trinickel aluminide in Fm3̄m, cubic
functional: rev-vdW-DF2
average DOS within approximately ±0.2 eV of the Fermi level: 0.721 states/eV per atom
avg. Fermi velocity vF: 3.031 10⁵ m/s

strontium zinc oxide in R3̄m, rhombohedral, (101̄0) biaxial strain, ε∥ = +2%, ε⊥ = 0
functional: DFT (PBEsol)
theoretical band gap: 2.27 eV
experiment: SrZnO2 (Pnma): band gap 3.95 eV (nanostructure, optical absorption edge)

BeCdSSe in Pmn2₁, orthorhombic, (001) biaxial strain, ε = +0.8%
functional: DFT (PBEsol)
atomic volume: 20.6 Å3/atom

GaScZnSe₃Te in P1, triclinic
functional: HISS
theoretical band gap: 2.82 eV

cubic mercury telluride in F4̄3m, cubic, P = 6 GPa
functional: r2SCAN meta-GGA
remark: without LO-TO splitting
highest-frequency Γ mode without LO–TO splitting: 131 cm^-1
experiment: HgTe (zinc blende, F-43m): highest zone-centre phonon 116 cm⁻¹ (film, 1.5 K, resonant Raman scattering)

La₂OCl in R3̄m, rhombohedral
functional: DFT (PBEsol)
elastic-constant Debye temperature TD: 303.8 K

Zr₂Si₃C₅ in I4̄m2, tetragonal
functional: MACE-MPA-0 (machine-learned potential)
remark: without LO-TO splitting
highest-frequency Γ mode without LO–TO splitting: 697 cm^-1

seleninyl fluoride in P1, triclinic, P = 2 GPa
functional: rVV10
remark: without LO-TO splitting
highest-frequency Γ mode without LO–TO splitting: 922 cm^-1

In₂Rh in I4/mcm, tetragonal
functional: HSE06 hybrid DFT
atomic volume: 20.2 Å3/atom

Au₄Sc₂Mg₂B in I4/mmm, tetragonal
functional: r2SCAN meta-GGA
formation energy per atom: -0.39 eV/atom

Bi₂ScS₄Br in C2/m, monoclinic
functional: PET-MAD-S 1.6 (machine-learned potential)
remark: without LO-TO splitting
highest-frequency Γ mode without LO–TO splitting: 292 cm^-1

SnPtBa in P6̄m2, hexagonal
functional: HSEsol
average DOS within approximately ±0.4 eV of the Fermi level: 0.666 states/eV per atom